Calculated properties

compound, symmetry, system, experiment, method, remark, result
monoclinic RuPSe, P21/c, +0.75% isotropic strain within the (001) plane, -, r²SCAN, -, V/N 17 Å³/atom
monoclinic Pd2Cl5F3, Cm, -, -, PBEsol, -, lattice parameter along the a axis 9.470 angstrom; b-axis length 7.634 angstrom; c 6.894 angstrom; calculated density 3.974 g/cm^3; ⟨d_NN⟩ 2.113 angstrom; cell angle beta (conventional cell) 131.4 degrees
antiperovskite Ca3NSb, -, under 3 GPa, Ca3NSb (Pm-3m) at ambient pressure: volume 22.87 Å³/atom (diffraction), PET-OMAD-S+D3(BJ) (machine-learned potential), -, V/N 20 Å³/atom
KP3, I4/mcm, -, -, PBEsol, doubtful, static dielectric constant ε_0 9
monoclinic AgGeSeS2, C2/m, "(001) plane strained biaxially by +3%, remaining dimensions unchanged", -, rVV10, -, "N(E) within ~0.2 eV of E_F 0.603 states/eV per atom; strain energy 9.722 meV/atom; average in-plane normal stress (+ tensile, − compressive) 2.020 GPa"
beta-tungsten monoboride, Cmcm, -, -, PBEsol, -, frequency of the lowest Γ-point optical mode (negative values denote imaginary frequencies) 154.2 1/cm
monoclinic NaCd2GaSeS3, Cm, -, -, PBEsol, -, CBM effective mass 0.16 m0
HfTaCu, P4/nmm, -, -, r²SCAN, -, N(E) within ~0.2 eV of E_F 0.779 states/eV per atom; G_VRH 59.88 GPa; Hill Young's modulus E_H 158.8 GPa; elastic constant C11 206.2 GPa; elastic constant C12 116.0 GPa; elastic constant C13 126.2 GPa